DFT results

Within PBE+D3(BJ), Bi<sub>Se</sub> (next to 3 Ta) in TaWSe<sub>4</sub> (space group P-6m2) (x_Bi = 6.25%) is found to have a DOS within ~0.4 eV of E<sub>F</sub> of 0.309 states/eV per atom.
In<sub>Si</sub> in Pt<sub>2</sub>Si (space group I4/mmm) (substituted fraction x = 1/8) was studied in GGA-PBE, where its DOS within ~0.4 eV of E<sub>F</sub> equals 0.294 states/eV per atom.
Neutral V<sub>C</sub> in alpha-CTa<sub>2</sub> (space group P-3m1) (simulation box of 27 atoms) was studied in GGA-PBEsol, where its DOS within ~0.4 eV of E<sub>F</sub> equals 0.477 states/eV per atom.
Within DFT-LDA, ordered Sn<sub>0.25</sub>Si<sub>0.25</sub>Ge<sub>0.5</sub> (space group Pmm2) is found to have a DOS within ~0.4 eV of E<sub>F</sub> of 0.042 states/eV per atom and a mixing energy relative to SnGe and SiGe in the Pmma structure of 42.67 meV atom⁻¹.
ordered Ta<sub>0.5</sub>Nb<sub>3.5</sub>CN (space group Pm) was studied in MS2, where its DOS within ~0.4 eV of E<sub>F</sub> equals 0.405 states/eV per atom.
Co2NiSi6 (space group P-3m1) was studied in DFT-LDA, where its DOS within ~0.4 eV of E<sub>F</sub> equals 0.226 states/eV per atom.
Within GGA-PBE, Ru substituting for Fe (next to 8 Fe and 4 Pt) in Fe6PtPd (space group P4/mmm) (16.7% Ru) is found to have a DOS within ~0.4 eV of E<sub>F</sub> of 1.247 states/eV per atom, a spin polarization near the Fermi level of -16.75 %, a cell spin magnetic moment of 13.09 μ_B and a largest local spin magnetic moment μ<sub>spin</sub> of 2.763 μ_B.
C<sub>B</sub> in orthorhombic OsB<sub>2</sub> (space group Pmmn) (x_C = 6.25%) was studied in r²SCAN, where its DOS within ~0.4 eV of E<sub>F</sub> equals 0.232 states/eV per atom.
A two-dimensional crystal of Ta<sub>3</sub>CrTe<sub>7</sub>Se was studied in GGA-PBE, where its DOS within ~0.4 eV of E<sub>F</sub> equals 0.402 states/eV per atom, its spin polarization near the Fermi level equals 14.35 % and its largest local spin magnetic moment μ<sub>spin</sub> equals 2.221 μ_B.
Within revTPSS, RhAg<sub>3</sub> (space group Cmmm) is found to have a DOS within ~0.4 eV of E<sub>F</sub> of 0.665 states/eV per atom.
Within rev-vdW-DF2, TiMoTe4 (space group P-6m2) is found to have a DOS within ~0.4 eV of E<sub>F</sub> of 0.425 states/eV per atom.
CuAu-type NiPt was studied in LAK, where its DOS within ~0.4 eV of E<sub>F</sub> equals 0.853 states/eV per atom, its spin polarization near the Fermi level equals -65.59 % and its largest local spin magnetic moment μ<sub>spin</sub> equals 1.078 μ_B. As measured, Ni0.5Pt0.5 (alloy, Fm-3m) has an ordered moment of 0.28 μB (for Ni, magnetic diffuse neutron scattering).
NiSi<sub>2</sub> (space group I4/mcm) (biaxially strained by +0.8% in the (001) plane) was studied in GGA-PBEsol, where its DOS within ~0.4 eV of E<sub>F</sub> equals 0.312 states/eV per atom.
Within DFT-LDA, neutral V<sub>N</sub> in Hf<sub>4</sub>C<sub>3</sub>N (space group Pm-3m) (simulation box of 32 atoms) is found to have a DOS within ~0.4 eV of E<sub>F</sub> of 0.215 states/eV per atom.
Neutral Ta<sub>Nb</sub> in Ta<sub>2</sub>NbSi<sub>6</sub> (space group C222) (simulation box of 36 atoms) was studied in RPBE, where its DOS within ~0.4 eV of E<sub>F</sub> equals 0.312 states/eV per atom.
Sb substituting for Sn (site 3 of 5) in Sn5Ge4Si (space group Cm) (1 in 15) was studied in GGA-PBEsol, where its DOS within ~0.4 eV of E<sub>F</sub> equals 0.151 states/eV per atom.